Experimentally, WSi2 (I4/mmm) has a = 3.218, c = 7.896 Å (MoSi2 type). With DFT-HSE06, we obtain for C11b WSi2 an a-axis length of 3.206 Å and a lattice parameter c of 7.799 Å.
Experimentally, ZnDyCsTe3 (Cmcm) has a = 4.384, b = 16.709, c = 11.619 Å (153 K, diffraction, on the paper's own axes). Calculations on ZnDyCsTe3 (Cmcm, orthorhombic) with AM05 yield an a-axis length of 4.365 Å, a lattice parameter b of 17.221 Å and a lattice parameter c of 11.545 Å.
In experiments on K2CeP2O8 (I41/amd), a = 7.032, c = 16.68 Å (diffraction). With revTPSS, we obtain for K2CeP2O8 (I41/amd, tetragonal) an a-axis length of 6.889 Å and a lattice parameter c of 17.853 Å.
Experimentally, CeSi (Pnma) has a = 8.301, b = 3.966, c = 5.965 Å (295 K, neutron powder diffraction, on the paper's own axes). With optB86b-vdW, we obtain for CeSi (Pnma, orthorhombic) an a-axis length of 8.171 Å, a lattice parameter b of 3.867 Å and a lattice parameter c of 5.824 Å.
In the lab, AgTe (Pnma) shows a = 20.1, b = 8.882, c = 4.614 Å (diffraction, on the paper's own axes). With revTPSS, we obtain for empressite (AgTe) (remark: it relaxed far from the starting structure) an a-axis length of 20.125 Å, a lattice parameter b of 8.798 Å and a lattice parameter c of 4.434 Å.
In experiments on Cr2MgO4 (Fd-3m), a = 8.312 Å (spinel, 298 K). With BEEF-vdW, we obtain for Cr2MgO4 (Fd-3m, cubic) an a-axis length of 8.436 Å.
When CaAl2Si2O7(OH)2·H2O (Cmcm) is measured, a = 5.85, b = 8.79, c = 13.122 Å (295 K, diffraction, on the paper's own axes). With LAK, we obtain for lawsonite (CaAl2Si2O7(OH)2·H2O) (Cmcm, orthorhombic) an a-axis length of 5.843 Å, a lattice parameter b of 8.841 Å and a lattice parameter c of 13.174 Å.
With vdW-DF3-opt2, we obtain for CuCsS6 (P-1, triclinic) an a-axis length of 7.023 Å, a lattice parameter b of 10.624 Å, a lattice parameter c of 11.134 Å, a lattice angle α of 74.67 deg, a lattice angle β of 87.33 deg and an interaxial angle gamma of 78.55 deg.
When Sn3N4 (Fd-3m) is measured, a = 9.037 Å (γ, spinel). With revPBE+D3, we obtain for γ-Sn3N4 an a-axis length of 9.056 Å.
In the lab, MnKCs2F6 (Fm-3m) shows a = 9.067 Å (single crystal, single-crystal X-ray diffraction). With optB88-vdW, we obtain for cubic elpasolite MnKCs2F6 an a-axis length of 9.037 Å.
In the lab, Ag2Mo2O7 (P-1) shows a = 6.095, b = 7.501, c = 7.681 Å (single crystal, single-crystal XRD, on the paper's own axes). With PBE+D3, we obtain for Ag2Mo2O7 (P-1) an a-axis length of 6.081 Å, a lattice parameter b of 7.631 Å, a lattice parameter c of 7.646 Å, a lattice angle α of 111.71 deg, a lattice angle β of 91.91 deg and an interaxial angle gamma of 113.35 deg.
In the lab, BN (F-43m) shows a = 3.61 Å (zincblende, 300 K). With MS2, we obtain for c-BN an a-axis length of 3.602 Å.
When Sr2SnSe5 (P21212) is measured, a = 12.028, b = 16.541, c = 8.611 Å (293 K, diffraction, on the paper's own axes). With PBE+D3, we obtain for Sr2SnSe5 (P21212) an a-axis length of 12.092 Å, a lattice parameter b of 16.426 Å and a lattice parameter c of 8.521 Å.
In the lab, Fe5Eu3O12 (Ia-3d) shows a = 12.498 Å (garnet). Calculations on Fe5Eu3O12 (Ia-3d, cubic) with r2SCAN+D3 yield an a-axis length of 12.447 Å.
With revTPSS, we obtain for Ir2S3 (Pbcn, orthorhombic) an a-axis length of 8.468 Å, a lattice parameter b of 6.016 Å and a lattice parameter c of 6.154 Å.
Calculations on Ga3Pr3Ge2O10S3 (P-62c, hexagonal) with LAK yield an a-axis length of 10.194 Å and a lattice parameter c of 7.484 Å.